First-principles data

CsCl-type IrGa (Pm-3m), (110) surface, 10.8 Å film by DFT-LDA -> WF 5.26 eV
orthorhombic NiSi (010) (Pmmn), 8.1 Å film by BLYP -> WF 4.32 eV; vs lab value: NiSi (Pnma): work function = 4.82 eV
CoSe (P63/mmc), (10-10) surface, 9.2 Å film by DFT (PBE) -> WF 4.70 eV
RuIr, (0001) film, about 9 Å thick ({0001} on the underlying hexagonal axes) by r2SCAN meta-GGA -> WF 5.44 eV
MnP-type IrSi (001) (Pnma), 12.6 Å film by DFT (PBE) -> WF 4.80 eV; vs lab value: IrSi (Pnma): work function = 5.08 eV (photoemission in UHV)
rhombohedral AgAl₃ (010) (R3̄m), 8.7 Å film by vdW-DF-C09 -> WF 3.89 eV
rock-salt CdSe (001), 8.5 Å film by DFT (PBEsol) -> WF 5.04 eV
tetragonal FeCoMnNi (110) (P4mm), 8.2 Å film by DFT (PBE) -> WF 4.68 eV
Ir, (111) film, about 11 Å thick, with Ru for the outermost Ir by RPBE -> WF 4.95 eV
orthorhombic VNbS₄ (010) (Cmmm), 12.4 Å film by DFT (PBEsol) -> WF 5.36 eV
WMoSe4, Sb substituting for Se (next to 2 Mo and 1 W) in a sheet, 1 in 24 by r2SCAN meta-GGA -> WF 5.30 eV
monoclinic TiNbGeSi₃ (100) (C2), 8.4 Å film by DFT (PBEsol) -> WF 4.35 eV
α-TiPd (001), 9.8 Å film by DFT (PBE) -> WF 3.91 eV
rhombohedral ThPb (112̄0) (R3̄m), 8.7 Å film by r²SCAN+SOC -> WF 3.16 eV
Co2FeAl (P4/mmm), (110) surface, 6.1 Å film by DFT (PBE) -> WF 4.77 eV
Bi2Te3-type In₂Te₃, sheet, 3 layers by DFT-LDA -> WF 5.48 eV
trigonal CoAuAl₃ (112̄0) (P3m1), 4.1 Å film by DFT (PBE) -> WF 4.36 eV
monoclinic PtPdTe₄ (001) (P2₁/c), 13.3 Å film by WC -> WF 4.71 eV
PtPdGeSi (Pmc21), (010) surface, 18.3 Å film by DFT (PBEsol) -> WF 4.31 eV
ZrSeS₂, zirconium-site tantalum (next to 4 S and 4 Se) in a sheet, 1 in 8 by r2SCAN meta-GGA (remark: doubtful) -> WF 4.98 eV
trigonal CoNi₂Si₆ (101̄0) (P3̄m1), 6.5 Å film by DFT (PBEsol) -> WF 4.87 eV
delafossite PtCoO₂ (112̄0), 8.4 Å film by DFT (PBE) -> WF 4.57 eV
GaAl2N3 (P-3m1), (11-20) surface, 4.4 Å film by r2SCAN meta-GGA -> WF 4.55 eV
trigonal AgInSn (112̄0) (P3m1), 5.0 Å film by DFT (PBEsol) -> WF 4.19 eV